First-principles data

crystal  symmetry  case  theory  remark  result  observed
rock-salt NaF  Fm-3m  at 9 GPa  DFT (r2SCAN)  -  unit cell dimension a 4.402 Å; density 3.269 g/cm³; mean nearest-neighbor separation 2.201 Å; minimum distance from F to its nearest neighbors 2.201 Å; largest F–ligand distance in the first coordination shell 2.201 Å; change in cell volume -11.32 %  NaF (cubic, Fm-3m) at ambient pressure: a = 4.62 Å, density 2.79 g/cm³ (single crystal, 298 K)
PtNi<sub>3</sub>Si<sub>4</sub>  P2<sub>1</sub>  uniaxial ε_[001] = +4.5%, ε<sub>⊥</sub> = 0  DFT (PBE)  -  D(E) averaged from about 0.4 eV below to about 0.4 eV above E<sub>F</sub> 0.311 states/eV per atom; uniaxial normal stress (compression negative) 8.865 GPa  -
NiFe  R-3m  -  DFT (PBE)  -  atomic volume 11.3 Å3/atom  NiFe (P4/mmm): volume 11.49 Å³/atom (diffraction)
CsCuO  Cmcm  -  GW (G0W0@PBE)  -  computed VBM–CBM gap 1.54 eV  -
CsK<sub>3</sub>Cl<sub>4</sub>  Pm-3m  (001) biaxial strain, ε = +0.8%  DFT (PBE)  -  density 2.219 g/cm³; mean nearest-neighbor separation 3.298 Å; minimum distance from Cl to its nearest neighbors 3.298 Å; largest Cl–ligand distance in the first coordination shell 3.334 Å; relative change in the (001) interplanar spacing -0.278 %  -
TaTiRe<sub>2</sub>  P2/m  (001) biaxial strain, ε = -1%  DFT (LDA)  -  D(E) averaged from about 0.2 eV below to about 0.2 eV above E<sub>F</sub> 0.512 states/eV per atom  -
Ag<sub>2</sub>In  P6<sub>3</sub>/mmc  10 GPa  PET-OMat-S (machine-learned potential)  -  atomic volume 17.8 Å3/atom  -
rutile titanium(IV) oxide  -  -  TPSS  without LO-TO splitting  highest-frequency Γ mode without LO–TO splitting 794 cm⁻¹  highest zone-centre phonon 826 cm⁻¹ (rutile, B2g, highest Raman-active mode)
RhAgCuAl  F-43m  -  DFT (PBEsol)  -  D(E) averaged from about 0.2 eV below to about 0.2 eV above E<sub>F</sub> 0.445 states/eV per atom; average electron speed at the Fermi level 6.854 10⁵ m/s  -
Ir<sub>3</sub>Cu<sub>3</sub>Al<sub>2</sub>  R-3m  -  DFT (PBEsol)  -  D(E) averaged from about 0.2 eV below to about 0.2 eV above E<sub>F</sub> 0.656 states/eV per atom  -
GaAlP<sub>2</sub>  Pmc2<sub>1</sub>  uniaxial strain ε = +2.4% along [001]  DFT (PBEsol)  -  lowest Γ-point phonon frequency excluding acoustic modes (imaginary reported as negative) 76.08 cm⁻¹; ⟨ε<sub>∞</sub>⟩ 9.499; n<sub>avg</sub> (long-wavelength limit, mean over directions) 3.082  -
Ga<sub>4</sub>Al<sub>2</sub>P<sub>5</sub>As  Pmm2  uniaxial strain ε = -1% along [010]  PET-OMAD-S (machine-learned potential)  -  atomic volume 20.5 Å3/atom  -
TiSiC<sub>2</sub>  R3m  -  DFT (PBE)  doubtful  average electron effective mass 0.86 m_0  -
Nb<sub>3</sub>WO<sub>8</sub>  C2/m  (001) biaxial strain, ε = -2.25%  DFT (r2SCAN)  -  D(E) averaged from about 0.4 eV below to about 0.4 eV above E<sub>F</sub> 0.400 states/eV per atom; E<sub>strained</sub> − E<sub>unstrained</sub> 11.16 meV per atom; average of the two in-plane principal stresses (tension taken as positive) -6.974 GPa  -
VSi<sub>5</sub>C<sub>6</sub>  P3m1  FM  DFT (PBEsol)  -  unit cell dimension a 3.085 Å; c-axis lattice parameter 15.36 Å; density 3.455 g/cm³; mean nearest-neighbor separation 1.892 Å  -
HgZnS<sub>2</sub>  R3m  4 GPa  DFT (LDA)  -  atomic volume 20.4 Å3/atom  -
Ge<sub>3</sub>Si  P3m1  -  DFT (PBE)  without LO-TO splitting  highest-frequency Γ mode without LO–TO splitting 379 cm⁻¹  -
BaSiN<sub>2</sub>  Cmce  uniaxial strain ε = +2% along [010]  DFT (LDA)  -  computed VBM–CBM gap 2.72 eV  unstrained BaSiN2 (Cmce): optical gap 4.1 eV (roughly, at an unstated temperature)
galena (PbS)  Fm-3m  -  DFT (PBE)  -  Poisson's ratio ν<sub>H</sub> in the Hill approximation 0.260; v<sub>L</sub> (polycrystal) 3.571 km s⁻¹; speed of sound (shear waves, polycrystal) 2.034 km s⁻¹; Θ<sub>D</sub> (elastic) 224.3 K  Poisson's ratio 0.28 (rock salt, ultrasonic sound velocity), longitudinal speed of sound 3.46 km/s (NaCl type), transverse speed of sound 1900 m/s, or 1.9 km/s (300 K, ultrasonic pulse-echo), Debye temperature 228 K
stannite copper cobalt tin selenide  -  (110) biaxial strain, ε = +2.4%  DFT (PBE)  -  D(E) averaged from about 0.2 eV below to about 0.2 eV above E<sub>F</sub> 0.445 states/eV per atom; DOS spin polarization near E<sub>F</sub> -31.75 %; max. atomic spin moment m<sub>s</sub> 1.901 μ_B  -
In2Ga2NSb3  R3m  -  DFT (PBEsol)  -  D(E) averaged from about 0.2 eV below to about 0.2 eV above E<sub>F</sub> 0.166 states/eV per atom  -
GeVN2F2  Pm  -  HSE03  -  net magnetic moment μ 0.17 μB per atom  -
W2STe3  P3m1  -  optB88-vdW  -  computed VBM–CBM gap 0.27 eV  -
LaYAl<sub>2</sub>O<sub>6</sub>  R32  uniaxial ε_[0001] = +1%, ε<sub>⊥</sub> = 0  DFT (PBE)  -  E<sub>strained</sub> − E<sub>unstrained</sub> 1.124 meV per atom; uniaxial normal stress (compression negative) 3.454 GPa  -